Computed values

1. PtSe₂ (platinum diselenide), ultrathin sheet: optB88-vdW calculated E_g 1.39 eV
2. rock-salt scandium nitride(001) slab in Fm-3m, 20.3 Å film: r²SCAN+D3(BJ)-ATM VBM depth below vacuum 3.70 eV
3. trigonal HfZrCN in P3m1, Mo-for-Hf substitution (Mo_Hf), 1 in 9: SevenNet-0 (machine-learned potential) energy of substitution 2.43 eV
4. rhombohedral SnBiSbTe₄ in R3m, ultrathin sheet, 2 layers: rev-vdW-DF2 (remark: doubtful) VBM depth below vacuum 4.96 eV
5. monoclinic In₂Ga₂P₃Bi in Cm: r2SCAN average DOS within approximately ±0.4 eV of the Fermi level 0.075 states/eV per atom
6. orthorhombic GaB₂As₃(100) slab in Imm2, 7.2 Å film: PBE electron affinity 4.53 eV
7. monoclinic NiAl₂(100) slab in C2/m, 6.3 Å film: PBEsol calculated E_g 0.00 eV
8. tetragonal MgSnZn₈O₁₀ in P-4: PBEsol (remark: doubtful) hole effective mass (harmonic mean over directions) 1.991 m0
9. tetragonal LaOCl in P4/nmm: PBE static dielectric constant 17.8; vs expt.: LaOCl (P4/nmm): static permittivity = 10.8 (nanostructure, along c)
10. orthorhombic In₅GaAl₂Sb₈ in Imm2: LDA energy relative to the composition-weighted average of Ga₃AlSb₄ and In₃AlSb₄ in their Amm2 forms 3.310 meV/atom
11. CdZn4SSe4 in Cm, neutral Se interstitial, 30-atom cell, from the pure elements: r2SCAN (remark: doubtful: it includes the strain energy of another functional's geometry) defect formation energy 1.85 eV
12. rhombohedral Sc₄C₃ in R-3m, N-for-C substitution (N_C) (6-fold site), 8.33% N: LDA lattice parameter along the a axis 3.675 Å, c-axis lattice parameter 27.11 Å, average bond length at the dopant site (6 nearest neighbors) 2.358 Å, relative change in volume per atom -0.838 %
13. beta1-NiZn(110) slab in P4/mmm, 3.8 Å film: LDA vacuum work function 4.45 eV
14. monoclinic Cd₃Hg₂S₂Te₃ in Cm: LDA mean Cd–neighbor distance (4 nearest neighbors) 2.679 Å
15. BaSrPbHfO6 in F-43m: PBEsol (remark: doubtful) hole effective mass (harmonic mean over directions) 1.213 m0
16. orthorhombic ZrTiNbN₃ in Imm2: PBE lattice parameter along the a axis 3.120 Å, unit-cell parameter b 4.431 Å, c-axis lattice parameter 9.432 Å, theoretical density 6.979 g/cm3, average nearest-neighbor distance ⟨d_NN⟩ 2.178 Å, minimum nearest-neighbour distance 2.128 Å
17. Cu3Au-type LiAu₃(111) slab, 6.9 Å film: PBEsol vacuum work function 4.79 eV
18. inverse Heusler Cr₂CoAl(110) slab, 8.1 Å film: PBE (remark: doubtful) vacuum work function 4.70 eV
19. monoclinic CsKAg₄Cl₄IBr in Pm: PBEsol V/N 30.2 Å³ per atom
20. monoclinic ZrTi₃Si₃Ge in Pm, neutral Ti vacancy (V_Ti) (site 1 of 3), 32-atom cell: r2SCAN average DOS within approximately ±0.4 eV of the Fermi level 0.435 states/eV per atom
21. monoclinic Fe₅Ni₂(100) slab in C2/m, 8.2 Å film: PBEsol surface formation energy 2.67 J m⁻²
22. trigonal PtS₂ (platinum disulfide) in P-3m1: PET-MAD-S 1.6+D3(BJ) (machine-learned potential) (remark: doubtful: it relaxed to a cell whose proportions differ from the given one's by over 8%) enthalpy of formation -0.55 eV/atom; vs expt.: formation enthalpy = -26.7 kcal/mol (CdI2 type, 298 K)
23. RuNiGaAl in P4mm, (110) surface, 8.4 Å film: PBE calculated E_g 0.00 eV
24. YScIn2N4 in Pmm2: LDA CBM effective mass 0.25 m0
25. 3R-WS2 in R3m, sheet, 3 layers: PBE+D3(BJ) (remark: doubtful) electron affinity 4.04 eV
26. TiWO5 in Pmn21, (100) surface, 5.7 Å film: PBEsol VBM depth below vacuum 7.05 eV
27. monoclinic Ir₃Te₅Se in Cm: PET-MAD-S 1.6 (machine-learned potential) aggregate shear-wave velocity V_S 2.156 km s⁻¹, elastic Debye temperature θ_D 249.3 K
28. orthorhombic In₂Ga₂P₃As in Pmm2: r2SCAN V/N 23.5 Å³ per atom
29. 2H β-gallium selenide, ultrathin sheet, 3 layers: HSE06@PBE electron affinity 3.57 eV; vs expt.: GaSe (phase not stated): electron affinity = 3.35 eV
30. 1T-titanium diselenide: LDA average DOS within approximately ±0.2 eV of the Fermi level 0.320 states/eV per atom, mean carrier speed at the Fermi energy 4.277 10⁵ m/s
31. MnP-type palladium monogermanide: r2SCAN lattice parameter along the a axis 5.753 Å, unit-cell parameter b 3.578 Å, c-axis lattice parameter 6.276 Å, theoretical density 9.205 g/cm3, average nearest-neighbor distance ⟨d_NN⟩ 2.493 Å, minimum nearest-neighbour distance 2.493 Å; vs expt.: a = 5.8, b = 3.5 Å (powder, X-ray diffraction, on the paper's own axes)
32. Y2GeSiO7 in Cm, Cl substituting for O (site 1 of 5), 1 in 21: PBE lattice parameter along the a axis 7.074 Å, unit-cell parameter b 9.292 Å, c-axis lattice parameter 4.921 Å, mean distance between the dopant and the closest atom 2.547 Å, relative change in volume per atom 2.594 %